crystal & space group & system & method & remark & result & measured \\
\hline
Bi2 Se1 Te2 & - & nanosheet, -2% in-plane uniaxial strain perpendicular to the shortest lattice vector & r²SCAN & doubtful & EA 4.79 eV & - \\
cubic PbZrO$_{3}$ & Pm$\bar{3}$m, #221 & - & PBEsol & doubtful & hole conductivity effective mass (directional harmonic mean) 1.590 mₑ & - \\
Au1 Ge1 Mg2 & F$\bar{4}$3m, #216 & - & PET-OMat-S (machine-learned potential) & - & V/N 18.9 Å3/atom & - \\
Pt2Ni2GeSi3 & Pm & -2% biaxial strain in the (100) plane & PBE & - & longest Pt–neighbour distance in the first coordination sphere 2.975 Å; relative change in the (100) interplanar spacing 2.124 % & - \\
As2 Ga2 In1 N1 & P3m1, #156 & - & PET-OMat-S (machine-learned potential) & - & V/N 21.4 Å3/atom & - \\
Cl1 Sc1 Te1 & - & nanosheet, uniaxially strained by +2% along a shortest lattice vector, transverse dimensions unchanged & LDA & - & hole conductivity effective mass (directional harmonic mean) 1.548 mₑ & - \\
C2 Ge1 Nb1 & P3m1, #156 & - & MACE-MPA-0 (machine-learned potential) & - & elastic modulus C$_{44}$ 22.39 GPa & - \\
Co1 Ga3 & P4$_{2}$/mnm, #136 & - & PBEsol & - & E$_{f}$ -0.31 eV/atom & formation enthalpy = -118 kJ/mol (give or take 0.023, by high-temperature direct synthesis calorimetry) \\
Nb1 O4 Y1 & I$\bar{4}$m2, #119 & +1.2% equibiaxial strain in (100) & MACE-MPA-0 (machine-learned potential) & - & strain energy E$_{s}$ 3.144 meV per atom; mean in-plane stress σ$_{∥}$ (positive = tensile) 2.662 GPa & - \\
w-BN & P6$_{3}$mc, #186 & (0001) biaxial strain, ε$_{∥}$ = +1.5%, ε$_{⊥}$ = 0 & non-SCC DFTB (tight binding) & without LO-TO splitting & highest phonon wavenumber at q = 0 (without LO–TO splitting) 938 cm^-1 & unstrained BN (hexagonal, AA' stacking, P63/mmc): highest zone-centre phonon = 1366 cm⁻¹ (Raman spectroscopy) \\
Mg2 O3 Zn1 & C2/m, #12 & -2% equibiaxial strain in (001) & rigid-ion Morse (force field) & - & strain energy E$_{s}$ 8.585 meV per atom; mean in-plane stress σ$_{∥}$ (positive = tensile) -7.603 GPa & - \\
ordered Zr$_{0.5}$Ti$_{0.5}$O$_{2}$ & P$\bar{4}$m2, #115 & pressurized to 5 GPa & PBEsol & - & lowest q = 0 optical phonon frequency ν$_{opt}$ (minus sign if imaginary) -139.0 cm^-1 & - \\